Experimentally, PbBr2 (Pnma) has a band gap of 4.23 eV (from exciton spectrum). With HSE06, we obtain for PbBr₂ (Cmce, No. 64) a theoretical min. direct gap of 3.304 eV. With PBE, we obtain for Hf2WCrN2 (P4mm) a heat of formation of -1.14 eV/atom. With RPBE, we obtain for BeZn₃S₃Se (R3m, No. 160) a theoretical min. direct gap of 1.814 eV. Calculations on GeVCSn (P3m1, No. 156) with PBEsol yield a density ρ of 5.867 g/cm³, a mean nearest-neighbor separation of 2.229 Å, an a-axis lattice constant of 3.452 Å and a c-axis length of 13.95 Å. When CoFe (ordered CsCl type, Pm-3m) at ambient pressure is measured, the saturation moment per atom is 2.5 μB (298 K, atomically ordered, approximate value). Calculations on B2 CoFe (at 7.5 gigapascals) with r2SCAN yield a total magnetic moment per atom of 2.39 μB/atom. Calculations on Hf₂W₃N₅ (P-6m2, No. 187) with rSCAN yield a volume of 10.7 Å³ per atom. As measured, NaF (Fm-3m) has a band gap of 11.5 eV. With GW (G₀W₀@PBE), we obtain for rock-salt NaF (Fm-3m) a theoretical energy gap of 10.84 eV. Calculations on Li₄AlGa₃O₈ (P1, No. 1) (+1.2% isotropic strain within the (001) plane) with r2SCAN yield a theoretical min. direct gap of 4.328 eV. Calculations on Zn₂InMn₃O₈ (R-3m, No. 166) with PBE+U yield a highest spin magnetic moment among all atomic sites of 3.920 μB. Calculations on Y2GaAlN4 (P2/m) (on the lattice of Y2ScAlN4) with GW (G₀W₀@PBE) yield a theoretical energy gap of 1.83 eV. With GW (G₀W₀@PBE), we obtain for HfPtS₄ (P2/m, No. 10) (+1.6% uniaxial strain parallel to [001]) (remark: doubtful: the step to a band edge, which was taken from another method's bands, may not hold here) a theoretical min. direct gap of 1.497 eV. When SiC (6H, P63mc) is measured, the hole mass is 1 m_e (p-type, Hall measurements). With PBE, we obtain for SiC (P3m1, No. 156) a hole effective mass mh* harmonically averaged over directions of 0.561 m_0. As measured, MnTe (P63/mmc) has a volume of 25.20 Å³/atom (diffraction). With PBEsol, we obtain for MnTe (P6₃/mmc, No. 194) a volume of 21.5 Å³ per atom. Calculations on ilmenite-type MnSnO3 (R-3) with LAK yield a total magnetic moment per atom of 0.00 μB/atom. Calculations on La₂O₂Se (P-3m1, No. 164) (+1% isotropic strain within the (10-10) plane) with PBEsol yield a theoretical min. direct gap of 2.363 eV. Calculations on Ga₅AlAs₆ (C222, No. 21) with GFN1-xTB (tight binding) yield a compression modulus of 52 GPa.